{"formula": "PtZr2S3Se3", "sg": "P3m1", "xc": "rVV10", "volume [Å³/atom]": 23.3}
{"formula": "Mg2C3", "sg": "C2/m", "xc": "PBEsol", "volume [Å³/atom]": 10.8}
{"formula": "beta-Sn", "sg": "I41/amd", "case": "-0.8% biaxial strain in the (100) plane", "xc": "GFN1-xTB (tight binding)", "remark": "doubtful", "volume [Å³/atom]": 22.9, "expt.": "unstrained Sn (I41/amd): volume = 27.05 Å³/atom (diffraction)"}
{"formula": "Cd4SO3", "sg": "P63mc", "xc": "PET-MAD-S 1.6 (machine-learned potential)", "volume [Å³/atom]": 18.1}
{"formula": "DyAu3Ga2", "sg": "P6/mmm", "xc": "r2SCAN", "volume [Å³/atom]": 19.6}
{"formula": "Ca4La4IrRu", "sg": "I4/mmm", "xc": "HSE06", "volume [Å³/atom]": 36.8}
{"formula": "In2GaAlP4", "sg": "Pm", "xc": "r2SCAN", "volume [Å³/atom]": 23.0}
{"formula": "NbRh2Cu", "sg": "Fm-3m", "xc": "optB86b-vdW", "volume [Å³/atom]": 14.3}
{"formula": "TaMoAuPt", "sg": "Pmmm", "xc": "LDA", "volume [Å³/atom]": 15.6}
{"formula": "In7PAs6", "sg": "R3m", "case": "+2% uniaxial strain along [11-20]", "xc": "HSE06", "volume [Å³/atom]": 28.3}
{"formula": "ZnC4H4Se4", "sg": "C2", "xc": "PET-MAD-S 1.6 (machine-learned potential)", "volume [Å³/atom]": 18.8}
{"formula": "L12 TaRh3", "sg": "Pm-3m", "xc": "PET-OMAD-S (machine-learned potential)", "volume [Å³/atom]": 14.2, "expt.": "volume = 14.38 Å³/atom (diffraction)"}
{"formula": "Mg5CdPt4Au2", "sg": "I4/mmm", "case": "at 5 GPa", "xc": "PBEsol", "volume [Å³/atom]": 15.6}
{"formula": "Li3MoO3F3", "sg": "R3", "case": "-2% biaxial strain in the (0001) plane", "xc": "r²SCAN+SOC", "volume [Å³/atom]": 9.9}
{"formula": "Sn3PO4F3", "sg": "R3", "xc": "vdW-DF2", "volume [Å³/atom]": 18.8, "expt.": "volume = 17.34 Å³/atom (diffraction)"}
{"formula": "SbN2SeS", "sg": "C2/m", "xc": "r²SCAN+D3(BJ)", "volume [Å³/atom]": 24.1}
{"formula": "Al5NP3As", "sg": "Imm2", "xc": "PBEsol", "volume [Å³/atom]": 18.3}
{"formula": "Al5P2As2Sb", "sg": "R3m", "xc": "PBEsol", "volume [Å³/atom]": 23.0}
{"formula": "CaY2SbN", "sg": "P4/mmm", "xc": "SG4", "volume [Å³/atom]": 21.4}
{"formula": "ZnIn2SnN4", "sg": "I-4", "xc": "LDA", "volume [Å³/atom]": 14.1}
{"formula": "Ba4Cd2BiAs3", "sg": "Cm", "xc": "r²SCAN+SOC", "volume [Å³/atom]": 34.7}
{"formula": "Ca2CuSi", "sg": "Fm-3m", "xc": "PET-OMAD-S (machine-learned potential)", "volume [Å³/atom]": 21.5}
{"formula": "KLaO2", "sg": "P63/mmc", "xc": "r²SCAN+D3(BJ)-ATM", "volume [Å³/atom]": 18.5, "expt.": "KLaO2 (R-3m): volume = 18.49 Å³/atom (diffraction)"}
{"formula": "Pb4S3Te", "sg": "C2/m", "xc": "PBEsol", "volume [Å³/atom]": 27.5}
{"formula": "Sc3BrCl2I6", "sg": "Cm", "xc": "vdW-DF3-opt2", "volume [Å³/atom]": 40.9}
{"formula": "Ti3GaC2 MAX phase", "xc": "PBEsol", "volume [Å³/atom]": 12.2}
{"formula": "Hg4SnPb3S4", "sg": "P3m1", "xc": "PET-OMAD-S (machine-learned potential)", "volume [Å³/atom]": 25.8}
{"formula": "Y2La2O", "sg": "P4/mmm", "xc": "AM05", "volume [Å³/atom]": 24.8}
{"formula": "Cr2Mn", "sg": "Cmcm", "case": "-1.6% biaxial strain in the (010) plane", "xc": "r2SCAN", "volume [Å³/atom]": 10.8}
{"formula": "Fr2WOCl5", "sg": "I4mm", "case": "at 2 GPa", "xc": "r²SCAN+SOC", "volume [Å³/atom]": 27.9}
{"formula": "MgZn2SSe2", "sg": "I-4m2", "case": "+3% biaxial strain in the (100) plane", "xc": "PBEsol", "volume [Å³/atom]": 23.3}
{"formula": "Ga3PSb2", "sg": "P3m1", "xc": "r2SCAN", "volume [Å³/atom]": 25.9}